First-principles data

| Crystal | Space group | System | measured | Method | Cell volume per atom [Å³ per atom] |
|---|---|---|---|---|---|
| cadmium diphosphide | Pna2_1, #33 | +1.2% (001) biaxial strain | unstrained CdP2 (Pna21): volume 23.07 Å³/atom (diffraction) | HSE | 23.8 |
| Cd2SiTe4 | I-42m, #121 | - | - | LDA | 32.5 |
| germanium diselenide | Fdd2, #43 | - | - | WC | 27.7 |
| TiHfCN | P4mm | - | - | MACE-MPA-0 (machine-learned potential) | 11.1 |
| MgZn3Se4 | P3m1 | - | - | GGA-PBEsol | 23.3 |
| MgZn3S4 | P3m1, #156 | - | - | r²SCAN | 20.3 |
| Cd2SPo | I-42d, #122 | - | - | LDA | 28.9 |
| ZrTaV2Ge2 | P4mm, #99 | - | - | PET-OMAD-S (machine-learned potential) | 15.6 |